Calculated properties

| formula | space group | case | functional | remark | result | measured |
|---|---|---|---|---|---|---|
| Ga2Al2PAs3 | P-4m2 | N substituting for P, 1 in 4 | r²SCAN | - | calculated maximum bandgap in the neighbourhood of the Fermi energy 0.847 eV; calculated energy gap between occupied and unoccupied states 0.847 eV | - |
| orthorhombic TiTaAl6 | Cmmm | neutral aluminum-site vacancy (site 1 of 3), 32-atom supercell, referenced to the pure elements | MACE-MPA-0 (machine-learned potential) | - | energy of formation 2.0 eV | - |
| TiBiScRuO6 | R3 | - | r²SCAN | doubtful: it includes the strain energy of another functional's geometry | formation energy from the elements -2.3 eV/atom | - |
| monoclinic MgCd2Zn3O6 | Cm | neutral cadmium-on-zinc antisite (site 1 of 3), 36-atom supercell, referenced to the pure elements | SevenNet-0 (machine-learned potential) | - | energy of formation 1.1 eV | - |
| rhombohedral Al4P2AsSb | R3m | - | GGA-PBEsol | - | volume per atom 23 Å^3/atom | - |
| orthorhombic PdPtCd4MgZn | Fmm2 | - | GGA-PBE | - | average distance between Mg and its 12 nearest neighbours 2.959 Å | - |
| monoclinic LaCu2InO4 | C2/m | - | GGA-PBE | without LO-TO splitting | highest Γ-point phonon frequency 624 1/cm | - |
| orthorhombic HfSi2 | Fddd | vanadium atom occupying a hafnium lattice site, 1 out of 12 | SevenNet-l3i5 (machine-learned potential) | - | substitutional energy 0.5 eV | - |
| trigonal Cd3Hg3S3Te2Se | P31m | - | GGA-PBEsol | - | volume per atom 29 Å^3/atom | - |
| trigonal SnSi3 | P3m1 | (11-20) slab, H-terminated 4.0 Å slab | HSEsol | - | calculated Eg^dir 3.743 eV | - |
| NaNbO3 | R3c | - | GGA-PBEsol | - | unit cell dimension a 5.489 Å; lattice parameter c 13.70 Å | a = 5.486, c = 13.73 Å (84 K, diffraction) |
| rock-salt ZrN | Fm-3m | (110) slab, d_slab = 6.4 Å | SevenNet-0 (machine-learned potential) | - | specific surface energy 2.0 J/m² | - |
| L10 PdNi | - | (110) slab, d_slab = 7.5 Å | RPBE | - | specific surface energy 1.5 J/m² | - |
| monoclinic TaNbO5 | P21/m | (010) slab, d_slab = 3.8 Å | GGA-PBEsol | - | valence band maximum below the vacuum level 6.8 eV | - |
| orthorhombic WCrGe2Si2 | Amm2 | (010) slab, d_slab = 9.1 Å | vdW-DF-C09 | doubtful | vacuum work function 4.4 eV | - |
| orthorhombic NbV | Cmmm | - | GGA-PBE | - | density of states within about 0.2 eV of the Fermi energy 1.650 states/eV per atom; ⟨vF⟩ 3.893 10⁵ m/s | - |
| Ni5Ag2 | C2/m | - | EAM (force field) | - | K0 121 GPa | - |
| orthorhombic CdZnSiO4 | I212121 | phosphorus atom occupying an oxygen lattice site (site 2 of 2), 1 out of 16 | GGA-PBEsol | - | calculated maximum bandgap in the neighbourhood of the Fermi energy 0.674 eV; calculated energy gap between occupied and unoccupied states 0.674 eV | - |
| TaNbC2 | P-6m2 | B substituting for C (next to 6 Ta), 1 in 16 | GGA-PBE | - | unit cell dimension a 3.150 Å; lattice parameter c 10.76 Å; average bond length at the dopant site (6 nearest neighbors) 2.339 Å; change in average atomic volume 0.629 % | - |
| rhombohedral YTeF | R-3m | neutral yttrium-site vacancy (next to 6 Te), periodic cell with 24 atoms | GGA-PBEsol | - | calculated maximum bandgap in the neighbourhood of the Fermi energy 0.254 eV; calculated energy gap between occupied and unoccupied states 0.000 eV | - |
| alpha-ThSi2-type LaSi2 | I41/amd | - | DFT-LDA | - | density of states within about 0.2 eV of the Fermi energy 0.465 states/eV per atom | - |
| orthorhombic CuSi2N3 | Cmc21 | (110) slab, d_slab = 4.7 Å | GGA-PBEsol | - | specific surface energy 1.6 J/m² | - |
| Ga3PAsSb | Imm2 | - | PBE+D4 | - | calculated maximum bandgap in the neighbourhood of the Fermi energy 0.297 eV; calculated energy gap between occupied and unoccupied states 0.297 eV | - |
| arsenopyrite FeAsS | - | neutral iron-on-sulfur antisite, periodic cell with 36 atoms | r²SCAN | - | calculated maximum bandgap in the neighbourhood of the Fermi energy 0.222 eV; calculated energy gap between occupied and unoccupied states 0.092 eV | undoped FeAsS (P21/c): band gap = 0.78 eV |